Calculated properties

Calculations on InSeO3F (P-1, no. 2) with SevenNet-0 (machine-learned potential) (remark: without LO-TO splitting) yield an ω_max(Γ) of 790 cm⁻¹.
Calculations on Ti2S2SeTe (Cm, no. 8) with rev-vdW-DF2 yield a mean atomic volume of 22 Å3/atom.
With SCAN, we obtain for Ta2RuCo (P4/mmm) (at 12 GPa) a DOS near EF (about ±0.4 eV) of 0.578 states/eV per atom and a largest atomic spin magnetic moment of 1.581 Bohr magnetons.
With WC, we obtain for Sc6O (P-31m, no. 162) (remark: doubtful: it includes the strain energy of another functional's geometry) a formation energy of -0.9 eV/atom.
With MACE-MPA-0 (machine-learned potential), we obtain for Ti4GaC2O (P-6m2, no. 187) (remark: without LO-TO splitting) an ω_max(Γ) of 526 cm⁻¹.
Calculations on TaTi3V6W2 (R-3m, no. 166) (ordered R-3m structure with 50% unlike-atom pairs) with GGA-PBEsol yield a DOS near EF (about ±0.4 eV) of 1.510 states/eV per atom, an isotropic shear modulus μ (Hill approximation) of 43.11 GPa, a Hill-averaged Young's modulus of 120.3 GPa, a highest zone-center phonon frequency of the computed cell of 378.7 cm⁻¹, a ΔE relative to the R3m configuration of 0.278 meV/atom and a ν_VRH of 0.395.
Calculations on Hf2Zr2S7Se (P3m1, no. 156) with r2SCAN+D3(BJ) yield a photon energy at which the absorption coefficient reaches 10 μm⁻¹ of 1.904 eV, a reflectance (589 nm) of 36.56 %, a refractive index n (λ = 589 nm) of 3.791, an extinction coefficient k at 589 nm of 0.975, a refractive index n (λ = 193 nm) of 2.317 and an extinction coefficient k at 193 nm of 1.969.
Calculations on Pt3CuNi4 (Pmm2, no. 25) with EAM (force field) yield a mean atomic volume of 12 Å3/atom.
Measurements on HfSiO4 (hafnon, zircon type, I41/amd) find a density of 7 g/cm³. Calculations on HfSiO4 (F-43m) with HSE yield a density ρ of 3.264 g/cm^3, a mean nearest-neighbour (NN) spacing of 1.670 Å, a unit cell dimension a of 8.196 Å and a mean bond length between the Hf site and its 4 nearest neighbours of 1.931 Å.
With HSE, we obtain for WCo2Zn (P4/mmm, no. 123) (under biaxial strain of -1.6% in the (001) plane) a calculated energy gap of 0.0 eV.
When HgO (Pnma) is measured, the volume is 16.07 Å³/atom (diffraction). With r2SCAN+rVV10, we obtain for montroydite (HgO) (Pnma) a mean atomic volume of 16 Å3/atom.
With LDA, we obtain for Ni3Pt4Cu (P4/mmm, no. 123) (uniaxial strain ∥ [001]: +3%, transverse dimensions constant) a net magnetization of 0.4 μB per atom.
With optB88-vdW, we obtain for Pd3Ag2Bi (Cmmm, no. 65) a DOS near EF (about ±0.2 eV) of 0.419 states/eV per atom.
With GGA-PBEsol, we obtain for FeIrPt6 (I4/mmm, no. 139) (under biaxial strain of -1% in the (001) plane) a unit cell dimension a of 3.822 Å, a unit-cell parameter c of 15.77 Å, a density ρ of 20.45 g/cm^3, a mean nearest-neighbour (NN) spacing of 2.685 Å, a shortest Ir nearest-neighbour distance of 2.678 Å and a maximum first-shell Ir–neighbour separation r_max of 2.703 Å.
Calculations on Hf3TiRh4Si4 (Cc, no. 9) with PET-OMAD-S (machine-learned potential) yield a transverse wave speed cT in a polycrystalline solid of 2.910 km/s and a ΘD (elastic) of 391.3 K.
With LDA, we obtain for Ag3Cu2NiSn2 (R3m, no. 160) (at 12 GPa) a mean atomic volume of 14 Å3/atom.